Calculated properties

When NbSi4C5 [I-4m2] is calculated with GGA-PBEsol, the mean atomic volume is 11.1 Å^3/atom.

When AgCu2GaS4 [I-42m] is calculated with r²SCAN, the heat of formation is -0.44 eV/atom.

When MgZn5S6 [P3m1] is calculated with GGA-PBEsol, the mean atomic volume is 19.7 Å^3/atom.

When Hf3RuIn2 [P4/mmm] is calculated with r²SCAN, the ab-plane electron-phonon resistivity at room temperature is 80.39 micro-ohm cm, the phonon-limited resistivity along the c axis at room temperature is 143.3 micro-ohm cm, the e-ph coupling constant is 1.296 and the mean free path l_e of conduction electrons at room temperature is 2.671 nm.

We ran HSE06+D3(BJ) on TiSnS2Se2 [P-3m1] (at 6 GPa) (remark: without LO-TO splitting) and found that its highest-frequency Γ mode without LO–TO splitting is 398 cm⁻¹.

When HfTi2SiO8 [Cmm2] (at 1.5 GPa) is calculated with HSE, the mean atomic volume is 10.1 Å^3/atom.

We ran PET-OMat-S (machine-learned potential) on Nb2Zn [I4/mmm] and found that its lowest zone-center optical phonon frequency (negative if imaginary) is 161.5 cm⁻¹.

We ran WC on SnSi6C [Pm] and found that its theoretical band gap is 0.00 eV.

We ran r²SCAN on Mg3SSe2 [Immm] (at 10 GPa) and found that its largest S–ligand distance in the first coordination shell is 2.591 Å and its volume change is -10.60 %.

Experimentally, In0.5Al0.5N (alloy, wurtzite, P63mc) has an optical gap of 2.56 eV (film, sputtered on sapphire, degenerate n-type 10^20-10^21 cm-3, Burstein-Moss shifted). When ordered In0.5Al0.5N [R-3m] (at 5 GPa) is calculated with r²SCAN, the theoretical band gap is 2.69 eV.

When Ba2ZrSnN4 [I-4] is calculated with GGA-PBEsol (remark: without LO-TO splitting), the highest-frequency Γ mode without LO–TO splitting is 734 cm⁻¹.

As measured, In2S3 (I41/amd) has a formation enthalpy of -82.8 kcal/mol (Knudsen mass spectrometry). We ran r²SCAN+rVV10 on In2S3 [R-3m] and found that its heat of formation is -0.81 eV/atom.

We ran HSE on ZnHgSe2 [P3m1] (remark: without LO-TO splitting) and found that its highest-frequency Γ mode without LO–TO splitting is 221 cm⁻¹.

As measured, Ag2HgSnS4 (orthorhombic) has a band gap of 1.45 eV (77 K). When Ag2HgSnS4 [I-42m] is calculated with HSEsol, the theoretical band gap is 0.86 eV.

When K3TaS4 [I-43m] is calculated with LDA, the theoretical smallest valence-to-conduction band gap at the same k-point is 2.321 eV.

Experiment gives V3Sn (Pm-3n) a volume of 14.99 Å³/atom (diffraction). We ran AM05 on A15 V3Sn [Pm-3n] and found that its mean atomic volume is 14.7 Å^3/atom.

We ran vdW-DF-cx on Nb5W3 [P4/mmm] and found that its DOS within ~0.2 eV of E_F is 0.863 states/eV per atom.

When MnAg2AuS4 [I-42m] (+0.5% biaxial strain in the (001) plane) is calculated with GGA-PBEsol, the magnetic moment per atom is 0.24 μ_B/atom.

We ran HSE on B2NP [P-4m2] and found that its theoretical smallest valence-to-conduction band gap at the same k-point is 2.269 eV.

When Sr4SeS2Te [Pmmm] (on the lattice of Ba4SeS2Te) is calculated with r²SCAN (remark: without LO-TO splitting), the highest-frequency Γ mode without LO–TO splitting is 183 cm⁻¹.

We ran vdW-DF3-opt1 on hcp Al [P63/mmc] (-0.8% uniaxial strain along [0001]) and found that its lowest zone-center optical phonon frequency (negative if imaginary) is 138.5 cm⁻¹.

We ran vdW-DF-cx on antifluorite Mg2C (+3% biaxial strain in the (001) plane, other dimensions held) (remark: without LO-TO splitting) and found that its highest-frequency Γ mode without LO–TO splitting is 366 cm⁻¹.

When SrPtSeO6 [P312] is calculated with HSE, the theoretical band gap is 4.04 eV.

We ran r²SCAN on KRbAg2O4 [Amm2] and found that its heat of formation is -0.76 eV/atom.